Simulation summary

HSE06+D3(BJ) run on laitakarite (Bi4Se3) [R-3m], O substituting for Se (3-fold site), 1 in 12 finished: energy of substitution = -0.18 eV
HISS run on PdNi2Al3 [P4/mmm], (101)-oriented surface, 11.1 Å thick film finished: work function φ = 4.45 eV
vdW-DF3-opt1 run on Hf4Ti2Al3C3 [C2/c], neutral C-site vacancy (site 1 of 2), supercell size: 24 atoms finished: electronic DOS in a window of about ±0.4 eV centered on the Fermi energy = 0.481 states/eV per atom
AM05 run on orthorhombic lanthanum orthotantalate, substitutional Sc impurity at the Ta site, 1 of 4 replaced (remark: doubtful: it includes the strain energy of another functional's geometry) finished: energy of substitution = 4.20 eV
HSE06 run on Ba2V2O7 [C2/m] finished: calculated largest eigenvalue gap in the neighborhood of the Fermi level = 5.015 eV, calculated E_LUMO − E_HOMO = 5.015 eV [experiment: Ba2V2O7 (P-1): band gap = 3.09 eV (powder, UV-visible absorption edge)]
r2SCAN run on FrHPo [Amm2] finished: volume = 39.5 Å3/atom
r2SCAN run on Ca2CrNbO6 [P21/c], (010)-oriented surface, 5.5 Å thick film (remark: not the ground state) finished: ionization potential = 4.14 eV
r2SCAN+D3(BJ)-ATM run on bcc vanadium metal, substitutional Pd impurity, 1 of 32 replaced finished: electronic DOS in a window of about ±0.4 eV centered on the Fermi energy = 1.428 states/eV per atom
rVV10 run on SiP [R-3m], sheet, 1 layer finished: electron affinity χ = 4.20 eV
vdW-DF3-opt2 run on Cs2TiBr5I [I4mm], (100)-oriented surface, 15.3 Å thick film (remark: doubtful: it includes the strain energy of another functional's geometry) finished: surface energy σ = 0.17 J m-2
HSE06 run on ordered Mg0.75Zn0.25Se0.625S0.125Te0.25 [Fmm2] finished: energy relative to the composition-weighted average of Mg3ZnSe3Te and Mg3ZnS3Te in their Pmm2 forms = -0.430 meV/atom
PBEsol run on Mn3Sn [P63/mmc], As substituting for Sn, 1 in 6 finished: cell parameter a = 5.318 Å, lattice parameter c = 4.228 Å, average distance from the dopant site to its 12 nearest neighbors = 2.620 Å, change in average atomic volume = -2.245 %